{"formula": "monoclinic hydrogen trititanate (Ti3O5(OH)2)", "sg": "C2/m", "xc": "HSE", "volume per atom [Å^3/atom]": 11.7, "experiment": "volume = 11.31 Å³/atom (300 K, diffraction)"}
{"formula": "copper aluminate spinel", "xc": "SCAN", "volume per atom [Å^3/atom]": 9.4, "experiment": "volume = 9.40 Å³/atom (diffraction)"}
{"formula": "inverse spinel NiFe2O4", "sg": "Imma", "xc": "vdW-DF-cx", "volume per atom [Å^3/atom]": 10.0}
{"formula": "ZnMn2O4", "sg": "I41/amd", "xc": "r2SCAN+D4", "volume per atom [Å^3/atom]": 11.0, "experiment": "volume = 10.80 Å³/atom (diffraction)"}
{"formula": "Cs2HgCl4", "sg": "Pnma", "xc": "revPBE+D3", "volume per atom [Å^3/atom]": 37.5, "experiment": "volume = 35.14 Å³/atom (diffraction)"}
{"formula": "orthorhombic PbVO2(SeO3)F", "sg": "Pbca", "xc": "RPBE", "remark": "it relaxed far from the starting structure", "volume per atom [Å^3/atom]": 17.5, "experiment": "volume = 14.46 Å³/atom (293 K, diffraction)"}
{"formula": "K2S", "sg": "Fm-3m", "xc": "BEEF-vdW", "volume per atom [Å^3/atom]": 35.5, "experiment": "volume = 33.65 Å³/atom (diffraction)"}
{"formula": "cerussite (lead carbonate)", "sg": "Pnma", "xc": "HSE", "volume per atom [Å^3/atom]": 13.8, "experiment": "volume = 13.54 Å³/atom (diffraction)"}